Ba2ScBiPb2O9 (space group #65), fixed Ba2ScBiTi2O9 cell / r2SCAN (remark: doubtful) / m_h* (harmonic average over directions) 0.840 m0
Pd4AuCuSn4 (space group #6) / MACE-MPA-0 (machine-learned potential) / heat of formation -0.36 eV per atom
Cu3Au-type Pt3Sn, ε_[111] = +2%, uniaxial / r²SCAN-L / volume 16.8 Å³ per atom; vs measured: unstrained Pt3Sn (Pm-3m): volume = 16.00 Å³/atom (diffraction)
MgZnO2 (space group #156) / MACE-MPA-0+D3(BJ) (machine-learned potential) / heat of formation -2.21 eV per atom
stannite-type Cu2HgGeS4, biaxial ε_∥ = +2%, (100) plane / r2SCAN / volume 20.2 Å³ per atom; vs measured: unstrained Cu2HgGeS4 (I-42m): volume = 19.84 Å³/atom (diffraction)
Zr3VC2P2 (space group #164) / r2SCAN / volumetric mass density 5.849 g/cc / mean distance to the closest neighbouring atom 2.354 Å / cell length a 3.370 Å / lattice constant c 23.69 Å / mean Zr-site bond distance (CN = 3) 2.330 Å
LiSmS2 (space group Fd-3m) / HSE06 / maximum site-projected spin moment 5.025 Bohr magnetons
RuRh2In3 (space group I4/mmm), +2.25% biaxial strain in the (001) plane / r2SCAN / cell length a 4.634 Å / lattice constant c 18.84 Å / volumetric mass density 10.70 g/cc / mean distance to the closest neighbouring atom 2.792 Å / shortest center-to-vertex distance in the Rh coordination polyhedron 2.789 Å / longest Rh bond length in the first coordination shell 2.806 Å
Ga3AlBSb5 (space group #160) / PET-OMAD-S (machine-learned potential) / elastic constant C44 25.79 GPa / Poisson's ratio (Hill) 0.277 / hardness (Vickers, empirical estimate) 4.354 GPa / v_L (polycrystal) 4.167 km/s / S-wave velocity of the polycrystalline material 2.313 km/s / Debye temperature from elastic constants 257.7 K
MnPtNi4 (space group #65) / HSE06 / computed VBM–CBM gap 0.00 eV
VWAs2 (space group #26) / PBEsol / mean density of states in a window of roughly ±0.2 eV centred on E_F 0.629 states/eV per atom / modulus of rigidity (Hill average) 96.82 GPa / modulus of elasticity (Hill average) 246.3 GPa / Poisson's ratio (Hill) 0.272 / v_L (polycrystal) 5.449 km/s / S-wave velocity of the polycrystalline material 3.049 km/s
Cr2GaN (space group #160) / r2SCAN / volume 11.7 Å³ per atom
CsLiHgF6 (space group #163) / PET-MAD-S 1.6 (machine-learned potential) / incompressibility 26 GPa
Rb2LaBiS4 (space group #10) / HSE06 / cell length a 7.321 Å / cell length b 4.234 Å / lattice constant c 8.055 Å / volumetric mass density 4.516 g/cc / mean distance to the closest neighbouring atom 2.988 Å / β (conventional cell) 107.6 degrees
LiAgSO4 (space group #82) / PBEsol / cell length a 5.064 Å / lattice constant c 7.513 Å / volumetric mass density 3.634 g/cc / mean distance to the closest neighbouring atom 1.679 Å
ErIrSi3 (space group #107) / PET-OMat-S (machine-learned potential) / incompressibility 130 GPa
Fe3CoPdMn (space group #156) / PBEsol / elastic constant C44 68.83 GPa / Poisson's ratio (Hill) 0.304 / v_L (polycrystal) 5.117 km/s / S-wave velocity of the polycrystalline material 2.718 km/s / Debye temperature from elastic constants 395.8 K
Y3TiAl2O9 (space group #164) / HSE06 / net spin moment 0.06 μ_B/atom
MgHgZnSe3 (space group Imm2) / SevenNet-l3i5+D3(BJ) (machine-learned potential) / wavenumber of the lowest-lying optical phonon at the Brillouin zone centre (negative if imaginary) 29.06 cm^-1
Mn2Ru4SiGe (space group #123), fixed Mn2Co4SiGe cell / PBEsol / mean distance to the closest neighbouring atom 2.420 Å / mean Ru-site bond distance (CN = 14) 2.589 Å
GeCu3O4 (space group Pc) / PBEsol / volume 11.8 Å³ per atom
Cs2AlInC4O12 (space group P-1), on the lattice of Cs2AlGaC4O12 / HSE06 / computed VBM–CBM gap 5.89 eV
Co3Ru4Cu5 (space group P3m1) / r2SCAN / mean density of states in a window of roughly ±0.4 eV centred on E_F 0.720 states/eV per atom / spin polarisation of the electronic states near the Fermi level -21.25 % / modulus of rigidity (Hill average) 96.56 GPa / modulus of elasticity (Hill average) 250.8 GPa / elastic constant C11 385.4 GPa / elastic constant C12 156.0 GPa
PtB2SiO6 (space group #148) / BLYP / mean density of states in a window of roughly ±0.2 eV centred on E_F 0.976 states/eV per atom